According to PET-OMAD-S (machine-learned potential), CdIn2S2Se2 (C2) has a compression modulus of 28 GPa.
At the PET-OMAD-S (machine-learned potential) level, ordered HgSe0.25Te0.75 (R3m, no. 160) shows a ΔEf of -0.14 eV/atom.
According to rev-vdW-DF2, AlAsSiS (P3m1) has a harmonic mean of the directional hole effective masses of 0.430 m_0, a GH of 20.29 GPa, a polycrystalline Young's modulus (Hill) of 50.60 GPa, a single-crystal elastic constant C11 of 121.5 GPa and a single-crystal elastic constant C12 of 27.41 GPa.
At the SCAN level, CaLa2Ga (P4mm, no. 99) (remark: doubtful: it includes the strain energy of another functional's geometry) shows a ΔEf of -0.27 eV/atom.
At the evGW@r2SCAN level, ordered Sc0.5In0.5N (R3m, no. 160) (uniaxial strain ∥ [0001]: +1.5%) shows a theoretical minimum vertical band gap of 2.334 eV.
At the r2SCAN+SOC level, In3BN3P (P3m1) (-2% biaxial strain in the (11-20) plane) shows an average volume per atom of 14.5 Å³ per atom.
According to DFT (PBEsol), HfZr2Al (I4/mmm, no. 139) has an average volume per atom of 20.3 Å³ per atom.
At the BEEF-vdW level, InGa3N3As (Cm, no. 8) shows an average volume per atom of 15.5 Å³ per atom.
At the DFT (PBEsol) level, 1T-PdSe2 (shear strain of +0.75% between the [0001] and [1-100] directions) shows a lowest zone-center optical phonon frequency (negative if imaginary) of 110.5 cm-1.
At the rVV10 level, GeTe2 (P21/c, no. 14) (P = 3 GPa) shows an average DOS within approximately ±0.4 eV of the Fermi level of 0.371 states/eV per atom.
At the r2SCAN+SOC level, AgCuZn2 (Pmmn, no. 59) shows an average volume per atom of 14.0 Å³ per atom.
According to hybrid DFT (HSE06), AgYTe2 (R3m) has a ΔEf of -0.91 eV/atom.
At the hybrid DFT (HSE06) level, Si3GeSn2 (P3m1, no. 156) ((0001) in-plane biaxial strain of -2.25%) shows a unit-cell parameter a of 4.045 Å, a unit-cell parameter c of 10.26 Å, a ρ_calc of 4.505 g/cc, a ⟨dNN⟩ of 2.452 Å, a shortest bond length from Ge to its first coordination sphere of 2.456 Å and a longest Ge bond length in the first coordination shell of 2.649 Å.
At the DFT (r2SCAN) level, ordered In0.25Al0.75Sb0.5As0.5 (R3m, no. 160) (fixed InGa3Sb2As2 cell) shows a lowest zone-center optical phonon frequency (negative if imaginary) of 40.39 cm-1.
At the DFT (PBEsol) level, TiRh2 (Cmmm) shows a ⟨dNN⟩ of 2.627 Å, a unit-cell parameter a of 3.819 Å, a length of lattice vector b of 11.83 Å, a unit-cell parameter c of 3.714 Å and a Rh-site bond length averaged over the 12 nearest neighbours of 2.698 Å.
According to hybrid DFT (HSE06), Ga3AlPAs3 (R3m) (at 6 GPa) has a theoretical band-gap energy of 1.95 eV.
According to PET-OMat-S (machine-learned potential), Ti2PdSi2 (P4/mbm, no. 127) has a single-crystal elastic constant C44 of 109.4 GPa, a ν (Hill average) of 0.243, a longitudinal acoustic velocity (polycrystalline average) of 6.932 km s⁻¹, an aggregate shear-wave velocity VS of 4.038 km s⁻¹ and a ΘD (elastic) of 542.1 K.
According to rVV10, Pt5Zn (C2/m, no. 12) has a theoretical band-gap energy of 0.00 eV.
At the hybrid DFT (HSE06) level, ordered Mg0.5Hg0.25Zn0.25Se0.25Te0.75 (Cm, no. 8) shows a theoretical band-gap energy of 1.36 eV.
According to DFT (r2SCAN), Cs2MnF5 (P4/mmm, no. 123) has a highest spin magnetic moment among all atomic sites of 3.412 μ_B.
According to DFT (LDA), hcp Sc (P63/mmc, no. 194) has an average DOS within approximately ±0.4 eV of the Fermi level of 1.643 states/eV per atom.
According to DFT (PBEsol), SnS2 (Fd-3m, no. 227) (shear strain of +5.4% between the [001] and [110] directions) (remark: without LO-TO splitting) has a highest optical phonon frequency at Γ of 324 cm-1. In the lab, unstrained SnS2 (P-3m1) shows a highest zone-centre phonon of 339 cm⁻¹ (single crystal, room-temperature far-infrared reflectivity).
At the LAK level, ordered Cs0.5Rb0.5HCl2 (I422, no. 97) shows a ΔEf of -1.51 eV/atom.
At the hybrid DFT (HSE06) level, MgPd2Cd (Fm-3m) shows an average DOS within approximately ±0.2 eV of the Fermi level of 0.340 states/eV per atom and a mean Fermi speed of 9.721 10⁵ m/s.
According to TM, Au2Ag8InSb (C2/m, no. 12) (P = 10 GPa) has an average volume per atom of 16.5 Å³ per atom.
According to DFT (PBEsol), LiCuGa2O4 (P-6m2, no. 187) (remark: doubtful) has a harmonic mean of the directional hole effective masses of 6.107 m_0.
At the PET-OMat-S (machine-learned potential) level, TaVN2 (P-6, no. 174) shows a GH of 161.6 GPa, a polycrystalline Young's modulus (Hill) of 411.5 GPa, a single-crystal elastic constant C11 of 479.3 GPa, a single-crystal elastic constant C12 of 224.9 GPa, a single-crystal elastic constant C13 of 167.7 GPa and a single-crystal elastic constant C33 of 648.5 GPa.
According to PBEsol+DMFT, Mo2Al3 (P4/m) has a largest screened d-shell local moment in the paramagnetic phase of 0.154 μ_B, a max. instantaneous d moment of 1.720 μ_B and a quasiparticle mass enhancement factor m*/mb of 1.147.
At the DFT (r2SCAN) level, Cs2SrS2O8 (R-3m, no. 166) shows a theoretical minimum vertical band gap of 6.524 eV.
According to hybrid DFT (HSE06), Cd2SiS4 (I-42m, no. 121) has a theoretical band-gap energy of 3.17 eV.
According to vdW-DF3-opt2, HfZrZn2 (P4mm) has an average volume per atom of 18.0 Å³ per atom.
According to SevenNet-l3i5 (machine-learned potential), NbPtAl2 (P4/mmm) (-0.75% uniaxial strain along [001]) (remark: without LO-TO splitting) has a highest optical phonon frequency at Γ of 366 cm-1.